Calculated properties

W2MoS4Se2, Sb substituting for Se (next to 2 Mo and 1 W) in a sheet, 1 in 6 / DFT (PBEsol) / substitution energy E_sub 2.16 eV
alpha-LiBi(110) surface, slab thickness = 7.1 Å / DFT (PBEsol) / E_surf 0.49 J m⁻²
Ge5Si7 in Cm, neutral Si vacancy (site 2 of 7), 36-atom cell / HSE06 hybrid DFT (remark: doubtful: the step to a band edge, which was taken from another method's bands, may not hold here) / computed ε(lowest unoccupied) − ε(highest occupied) 0.000 eV
CdZnSSe(112̄0) surface in P3m1, slab thickness = 6.2 Å / PBE0@PBE / computed VBM–CBM gap 3.68 eV [lab value: Cd0.5Zn0.5S0.5Se0.5 (wurtzite, P63mc): band gap = 2.45 eV (film, 300 K, optical transmission)]
PbCdS₂(101̄0) surface in R3̄m, slab thickness = 4.6 Å / SCAN (remark: doubtful: it includes the strain energy of another functional's geometry) / E_surf 0.39 J m⁻²
AuAg₃, (0001)-cut slab, ca. 7 Å thick, outermost silver exchanged for platinum / revPBE (remark: doubtful) / mean density of states in a window of roughly ±0.2 eV centred on EF 0.785 states/eV per atom
LaYO₃(112̄0) surface in P3m1, slab thickness = 7.6 Å / DFT-LDA / ionisation energy 4.52 eV
In2GaAl2As5 in Cm, Si substituting for As (next to 1 Al and 3 In), 1 in 15 / revPBE (remark: doubtful) / total spin magnetic moment of the cell 0.006 Bohr magnetons / largest single-site spin moment (m_max) 0.001 Bohr magnetons
Cs₂NaBiF₆ in P4/mmm, neutral Bi self-interstitial (Biᵢ), 30-atom supercell / DFT (PBEsol) (remark: doubtful: the moment doesn't fit the electron count, so bands are partly filled on this k-mesh) / total spin magnetic moment of the cell 2.334 Bohr magnetons / largest single-site spin moment (m_max) 0.849 Bohr magnetons
WGeSi in Cmmm, (010) surface, 8.1 Å film / DFT (PBE) / ⟨dNN⟩ 2.569 Å / extent of the slab's atomic coordinates along the surface normal 7.280 Å / min. internuclear distance 2.439 Å
InGa₂SbAs₂ in P3m1 / revTPSS / mean density of states in a window of roughly ±0.4 eV centred on EF 0.035 states/eV per atom
W2MoSi6 in C222, neutral Mo vacancy, 36-atom cell, from the pure elements / DFT (PBEsol) (remark: doubtful: it includes the strain energy of another functional's geometry) / formation energy E_f 2.95 eV
PtNiGeSi(100) surface in Pmn2₁, slab thickness = 7.0 Å / DFT (PBE) / work function 4.63 eV
Ga₃Al₂As₂Sb₃ in Cm, neutral Sb antisite on the Al site (SbAl) (next to 4 Sb), 30-atom supercell / DFT (PBE) (remark: doubtful) / total spin magnetic moment of the cell 0.229 Bohr magnetons / largest single-site spin moment (m_max) 0.072 Bohr magnetons
In₃PAs₂(100) surface in Imm2, slab thickness = 8.5 Å / DFT (PBE) (remark: doubtful: it includes the strain energy of another functional's geometry) / E_surf 0.47 J m⁻²
RhPt(110) surface in P4/mmm, slab thickness = 5.8 Å / DFT (PBE) (remark: doubtful: it includes the strain energy of another functional's geometry) / E_surf 2.09 J m⁻²
Au₂CuSn₃ in P3̄m1, As replacing Sn (AsSn) (site 1 of 3), 1 of 18 replaced / DFT (PBEsol) / substitution energy E_sub 0.58 eV
Al₇InP₂As₂Sb₄ in Cm / DFT (PBEsol) / direction-averaged hole mass mh (harmonic mean) 0.252 m0 / energy relative to the composition-weighted average of In₄PAsSb₂ and Al₄PAsSb₂ in their Pm forms 9.307 meV atom⁻¹
InGaAl₂O₆ in R3 / DFT (PBEsol) / lattice parameter a 5.019 Å / cell length c 13.34 Å
TaNbAs₄(010) surface in Cm, slab thickness = 10.1 Å / HSE06 hybrid DFT / computed VBM–CBM gap 0.00 eV
SnGe₂Si₃C₆ in P6̄2m / r2SCAN+rVV10 / volume per atom 15.6 Å³ per atom
In₃Ga₃As₂Sb₄ in Cm / DFT (PBE) / lattice parameter a 14.64 Å / b lattice parameter 4.436 Å / cell length c 12.59 Å / crystal density 5.336 g/cm³ / ⟨dNN⟩ 2.642 Å / cell angle beta (conventional cell) 115.0 deg
ZrSnSe₄(110) surface in Imma, slab thickness = 5.4 Å / DFT (PBE) / ⟨dNN⟩ 2.561 Å / extent of the slab's atomic coordinates along the surface normal 3.817 Å / min. internuclear distance 2.521 Å
Fe3Ni2 in Immm / DFT (PBEsol) / lattice parameter a 2.619 Å / b lattice parameter 3.173 Å / cell length c 13.14 Å / crystal density 8.666 g/cm³ / ⟨dNN⟩ 2.421 Å / min. internuclear distance 2.409 Å
scheelite-type PbWO4 in I41/a, (001) surface, 14.9 Å film / rev-vdW-DF2 (remark: doubtful: it includes the strain energy of another functional's geometry) / E_surf 0.44 J m⁻²
BeCd₄Se₂Te₃(010) surface in Cm, slab thickness = 4.3 Å / LAK (remark: doubtful: it includes the strain energy of another functional's geometry) / E_surf 0.24 J m⁻²
VSnS₃Se in P2₁/m, freestanding sheet, 2-layer-thick film / revPBE / mean density of states in a window of roughly ±0.2 eV centred on EF 0.482 states/eV per atom / spin polarisation of the electronic states near the Fermi level 57.71 % / largest single-site spin moment (m_max) 0.935 Bohr magnetons
ScGaN₂ in R3̄m, neutral Sc antisite on the Ga site (ScGa), 28-atom supercell / mBJ / computed widest band gap in the vicinity of the Fermi level 2.189 eV / computed ε(lowest unoccupied) − ε(highest occupied) 2.189 eV
Li₄Mg₂SiSn in Cmm2, neutral Mg antisite on the Li site (MgLi) (site 1 of 5), 32-atom cell, μi = μi(pure element) / SevenNet-l3i5 (machine-learned potential) / formation energy E_f 0.76 eV
hexagonal Mn3Ga in P63/mmc, (0001) surface, 6.3 Å film / MACE-MPA-0 (machine-learned potential) (remark: not the ground state) / E_surf 1.81 J m⁻²
K₂MgH₂F₂ in I4/mmm / DFT (PBEsol) / elastic constant C33 47.88 GPa / elastic constant C44 15.53 GPa / νH 0.238 / polycrystalline longitudinal sound velocity 5.355 km s⁻¹ / speed of sound (shear waves, polycrystal) 3.142 km s⁻¹ / θD from the mean sound velocity 416.8 K
Si₃Ge₃N₈ in C2 / r2SCAN meta-GGA / energy relative to the composition-weighted average of Ge₃N₄ and Si₃N₄ in their I4̄3d forms 1.609 meV atom⁻¹